Calculated properties

Compound & Space group & System & experiment & Method & Mean atomic volume [Å3/atom] \\
\hline
Au7 Nb1 & Im$\bar{3}$m & - & - & LDA & 16.9 \\
Föppl-structure LiO & - & - & volume = 8.47 Å³/atom (diffraction) & PET-MAD-S 1.6+D3(BJ) (machine-learned potential) & 7.7 \\
1T-LiTiS$_{2}$ & P$\bar{3}$m1 & (11$\bar{2}$0) plane strained biaxially by -0.8% & unstrained LiTiS2 (P-3m1): volume = 16.03 Å³/atom (diffraction) & PBEsol & 15.1 \\
C1 Si1 Ti1 & I$\bar{4}$m2 & - & - & PET-OMAD-S (machine-learned potential) & 11.5 \\
ordered Ta$_{0.75}$Nb$_{0.25}$C & Pm$\bar{3}$m & - & - & PBEsol & 11.0 \\
O3-NaRhO$_{2}$ & - & (0001) plane strained biaxially by -4.5% & unstrained NaRhO2 (R-3m): volume = 10.75 Å³/atom (diffraction) & revPBE & 10.9 \\
L12 TiPd$_{3}$ & - & uniaxial strain ε = -1.6% along [001] & unstrained TiPd3 (Pm-3m): volume = 13.94 Å³/atom (diffraction) & r2SCAN & 14.7 \\
C1 Hf1 N1 Nb1 & P3m1 & - & - & PBEsol & 11.2 \\
antifluorite Na$_{2}$Se & - & pressure: 2 GPa & Na2Se (Fm-3m) at ambient pressure: volume = 26.31 Å³/atom (diffraction) & PBEsol & 24.1 \\
Al1 B1 N2 & R$\bar{3}$m & - & - & PBEsol & 6.8 \\
A15 Ti$_{3}$Sb & - & - & volume = 17.76 Å³/atom (diffraction) & PET-OMAD-S (machine-learned potential) & 17.1 \\
D022 VPt3 & I4/mmm & - & volume = 14.36 Å³/atom (diffraction) & PBEsol & 14.4 \\
B2 RhAl & - & - & - & r2SCAN & 13.2 \\
C1 Ge5 & I$\bar{4}$m2 & - & - & PET-OMAD-S (machine-learned potential) & 18.7 \\
half-Heusler TiNiGe & F$\bar{4}$3m & - & - & PET-OMAD-S (machine-learned potential) & 14.6 \\
3C-SiC & - & uniaxial strain ε = +1% along [110] & unstrained SiC (F-43m): volume = 10.35 Å³/atom (diffraction) & revPBE+D3(BJ) & 10.2 \\
CsRbH2 & P4/mmm & - & - & PET-OMAD-S (machine-learned potential) & 28.5 \\
zincblende AlAs & - & uniaxial strain ε = -0.8% along [001] & unstrained AlAs (F-43m): volume = 22.67 Å³/atom (diffraction) & PBEsol & 22.9 \\
rocksalt NaBr & Fm$\bar{3}$m & (111) plane strained biaxially by +1% & unstrained NaBr (Fm-3m): volume = 26.65 Å³/atom (305 K, diffraction) & PBEsol & 26.2 \\
CaAl2Si2-type BaCd$_{2}$As$_{2}$ & - & - & - & PBE & 28.3 \\
Cu2 Na1 & P6/mmm & - & - & PET-OMat-S (machine-learned potential) & 18.3 \\
B2 YZn & Pm-3m & - & volume = 22.90 Å³/atom (diffraction) & r2SCAN & 22.7 \\
antiperovskite Sc$_{3}$InC & - & - & - & r2SCAN & 18.7 \\
rocksalt ScAs & Fm$\bar{3}$m & - & volume = 20.39 Å³/atom (diffraction) & r2SCAN & 20.5 \\
hcp Cd & - & - & volume = 21.59 Å³/atom (diffraction) & r2SCAN & 21.7 \\
Mg1 O3 Zn2 & I4/mmm & - & - & LDA & 9.3 \\
rock-salt MgS & Fm-3m & +3% uniaxial strain along [001] & unstrained MgS (Fm-3m): volume = 17.61 Å³/atom (diffraction) & r2SCAN & 17.8 \\
RbO3I & R3m & - & RbO3I (Pm-3m): volume = 18.47 Å³/atom (diffraction) & PET-OMAD-S (machine-learned potential) & 17.8 \\
C15 Au$_{2}$Bi & - & pressure: 2 GPa & Au2Bi (Fd-3m) at ambient pressure: volume = 20.87 Å³/atom (diffraction) & PBEsol & 20.6 \\
C1 Ca1 N2 & R$\bar{3}$m & - & volume = 14.54 Å³/atom (diffraction) & r2SCAN & 14.5 \\
ordered Zr$_{0.25}$Ti$_{0.75}$C & Pm$\bar{3}$m & - & - & PET-OMAD-S (machine-learned potential) & 10.7 \\
ZrTiN2 & P-6m2 & - & - & LDA & 10.3 \\